Computed values

When PbTiO3 (P4mm) is measured, the formation enthalpy is -1191 kJ/mol (single crystal, 298 K, Knudsen effusion mass spectrometry with DSC heat capacities). We ran MS2 on cubic perovskite PbTiO₃ (Pm-3m starting model) and found that its E_form is -2.48 eV atom⁻¹.
We ran r2SCAN on Hf8C3N3 (Cm) (Cm order with 50% unlike pairs) and found that its E_form is -1.36 eV atom⁻¹.
When GeIn2S2Te2 (Imm2) is calculated with PBE, the E_form is -0.18 eV atom⁻¹.
In the lab, Bi2O3 (P21/c) shows a formation enthalpy of -573.9 kJ/mol. When Bi2O3 (P-3m1) is calculated with r2SCAN, the E_form is -1.22 eV atom⁻¹.
We ran PET-OMat-S (machine-learned potential) on Hg7 S6 Se1 (Imm2) and found that its E_form is -0.13 eV atom⁻¹.
We ran SevenNet-l3i5 (machine-learned potential) on Mo1 N2 Zr1 (P3̄m1) (P3̄m1 atomic arrangement with 62% mixed pairs) and found that its E_form is -0.83 eV atom⁻¹.
We ran LDA on ScTaO4 (Pnc2) (remark: doubtful: it includes the strain energy of another functional's geometry) and found that its E_form is -3.57 eV atom⁻¹.
We ran LAK on Au1 In1 Sn3 (Cc) (remark: doubtful: it includes the strain energy of another functional's geometry) and found that its E_form is 0.13 eV atom⁻¹.
When CuTlO2 (P63/mmc) is calculated with MS2 (remark: doubtful: it includes the strain energy of another functional's geometry), the E_form is -0.52 eV atom⁻¹.
When Al2 N4 Sc1 Y1 (R3̄m) is calculated with PBE (remark: doubtful: it includes the strain energy of another functional's geometry), the E_form is -1.38 eV atom⁻¹.
We ran rev-vdW-DF2 on C2 Ge1 Sn3 (P3m1) and found that its E_form is 0.73 eV atom⁻¹.
We ran rev-vdW-DF2 on Ta1 Te8 W3 (Imm2) and found that its E_form is -0.11 eV atom⁻¹.
When Bi1 Li2 Nb1 O6 (R3) is calculated with RPBE (remark: doubtful: it includes the strain energy of another functional's geometry), the E_form is -1.68 eV atom⁻¹.
We ran r²SCAN+rVV10 on Au2 Bi1 Sb1 Te4 (Cc) (remark: doubtful: it includes the strain energy of another functional's geometry) and found that its E_form is -0.07 eV atom⁻¹.
When Mn3 N1 Pt1 (P4̄m2) is calculated with r2SCAN, the E_form is -0.69 eV atom⁻¹.
We ran PBE+D3(BJ) on Al1 Ga1 Se2 Te1 (R3m) and found that its E_form is -0.49 eV atom⁻¹.
When Ga2AlBN2As2 (P3m1) is calculated with MACE-MPA-0 (machine-learned potential), the E_form is -0.25 eV atom⁻¹.
When Ag1 Ga1 S1 Se1 (I2₁2₁2₁) is calculated with PBEsol, the E_form is -0.46 eV atom⁻¹.
We ran r2SCAN on Al1 Cu2 Ga1 O4 (C2/m) and found that its E_form is -1.93 eV atom⁻¹.
When N2 Ta1 V1 (Pmm2) is calculated with RPBE, the E_form is -0.93 eV atom⁻¹.
When Hg5 Mg3 S7 Se1 (P3m1) is calculated with optB88-vdW (remark: doubtful: it includes the strain energy of another functional's geometry), the E_form is -0.70 eV atom⁻¹.
We ran PET-OMAD-S (machine-learned potential) on Cd6 S1 Se2 Te3 (C2) and found that its E_form is -0.35 eV atom⁻¹.
In experiments on SiO2 (P42/mnm), the formation enthalpy is -874.4 kJ/mol (stishovite, 298 K). When stishovite (SiO2) (P42/mnm) is calculated with LAK (remark: doubtful: it includes the strain energy of another functional's geometry), the E_form is -2.84 eV atom⁻¹.
We ran PBEsol on TaWMo2P4 (Pmm2) and found that its E_form is -0.75 eV atom⁻¹.